compound, symmetry, system, measured, functional, remark, result
Co3Ag3Cu3In2Pd, P3m1, -, -, DFT-PBEsol, -, energy of formation 0.2 eV/atom
MoHf, "Cmmm, orthorhombic", -, -, DFT-PBE, -, volume 18 Å³/atom
beta-moly disilicide, "P6222, hexagonal", "(11-20)-oriented surface, film thickness 6.1 Å", MoSi2 (I4/mmm): work function 4.73 eV, DFT-PBEsol, -, work function 4.3 eV
As4P3Br3, "Cm, monoclinic", "isolated sheet, 1L", -, HSE06@PBE, doubtful, ionization energy 5.7 eV
GeSiCSn, P3m1, "neutral Si-on-Ge antisite, 36-atom cell", -, DFT-PBE, -, density of states within about 0.4 eV of the Fermi level 0.086 states/eV per atom
YTaSe2S4, Pm, -, -, PBE+D3(BJ), -, energy of formation -1.0 eV/atom
K2SeBr3Cl3, "R-3m, rhombohedral", -, -, r2SCAN+D3(BJ), doubtful, mean electron mass 0.43 m_e
alpha-germanium, -, "(111)-oriented surface, 6.7 Å thick hydrogen-passivated film", -, DFT-r2SCAN, -, electron affinity 4.0 eV
GeSiO4, C2221, "(110) surface, 14.9 Å film", -, DFT-r2SCAN, -, surface energy 1.1 J/m2
AlGa2InO6, "R3, rhombohedral", -, -, MACE-MPA-0 (machine-learned potential), -, bulk modulus 184 GPa
InGa2Al3N6, P3m1, "neutral In-on-Al antisite (site 2 of 3), 36-atom cell, from the pure elements", -, DFT-PBE, -, defect formation energy 3.1 eV
ZnHg4Te5, "R3m, rhombohedral", "(11-20)-oriented surface, film thickness 9.1 Å", -, DFT (LDA), -, electron affinity 4.2 eV
GeCrTe3, "R-3, rhombohedral", "isolated sheet, 2L", -, DFT (LDA), -, ionization energy 5.2 eV
defect chalcopyrite ZnGa2S4, I-4, "N substituting for S, 1 in 20", -, DFT-r2SCAN, -, net spin moment of the cell 1 μB; largest spin moment on one atom 0.635 μB
elemental gallium-I, -, "(100)-oriented surface, film thickness 9.1 Å", Ga (Cmce): mean surface energy 0.77 J/m² (293 K), DFT-PBEsol, -, surface energy 0.6 J/m2
sanmartinite (zinc tungsten oxide), -, "(001)-oriented surface, film thickness 5.0 Å", -, DFT-PBE, -, surface energy 0.5 J/m2
L21 SnFe2Ti, -, "(110)-oriented surface, film thickness 6.3 Å", -, DFT-PBE, doubtful, work function 4.4 eV
barium metatitanate (BaTiO3), "Pmm2, orthorhombic", "N-for-O substitution (site 2 of 3), +0.8% biaxial strain in the (100) plane, 1/24 doping", -, SevenNet-0+D3(BJ) (machine-learned potential), -, substitution energy 4.6 eV
Ti3MoRuCo, P4mm, "Ta substituting for Ti (next to 4 Mo and 4 Ru), under +0.5% of biaxial strain in the (001) plane, 16.7% Ta", -, revPBE, -, density of states within about 0.4 eV of the Fermi level 0.733 states/eV per atom; spin polarisation near the Fermi level 2.94 %; net spin moment of the cell 0.695 μB; largest spin moment on one atom 0.607 μB
trisilver tetroxide (Ag3O4), "P21/c, monoclinic", -, volume 12.84 Å³/atom (diffraction), MACE-MPA-0 (machine-learned potential), -, volume 14 Å³/atom
Al3GaP3As, "R3m, rhombohedral", -, -, DFT (LDA), -, lattice constant a 3.876 Å; lattice constant c 37.99 Å
aluminum(III) oxide (Al2O3), "R-3, rhombohedral", "neutral interstitial H, 70-atom supercell, O-rich conditions", -, DFT (LDA), doubtful: it includes the strain energy of another functional's geometry, defect formation energy 3.7 eV
CoRuGeSi, "P21, monoclinic", -, -, SevenNet-l3i5 (machine-learned potential), -, energy of formation -0.4 eV/atom
monoclinic GaInO3, -, "(100)-oriented surface, film thickness 12.7 Å", -, DFT-PBEsol, -, surface energy 0.5 J/m2
chalcopyrite magnesium silicon diphosphide, -, "(110)-oriented surface, film thickness 4.1 Å", -, DFT-PBE, -, electron affinity 4.2 eV
IrRu, "P4/mmm, tetragonal", "(110)-oriented surface, film thickness 11.4 Å", -, DFT (LDA), -, density of states within about 0.2 eV of the Fermi level 1.176 states/eV per atom
TiCo5In2N2, I4/mmm, -, -, DFT-HSE06, -, net moment 0.7 μB/atom
Ta2ZrC3, "Immm, orthorhombic", "(010)-oriented surface, film thickness 9.1 Å", -, DFT (LDA), doubtful: it includes the strain energy of another functional's geometry, surface energy 2.0 J/m2
As2Se3, -, sheet, -, DFT-PBE, -, ionization energy 5.1 eV
TiHfPb2O6, "P4/mmm, tetragonal", -, -, PBE0, -, calculated band gap 4.3 eV
AgNaH2F4, "C2/m, monoclinic", "(010)-oriented surface, film thickness 5.3 Å", -, HSEsol, -, calculated smallest direct gap 4.794 eV
WC-type tantalum(III) nitride, -, "(11-20)-oriented surface, film thickness 7.4 Å", "TaN (phase not stated): work function 4.3 eV (film, approximate, gate metal)", WC, -, work function 4.2 eV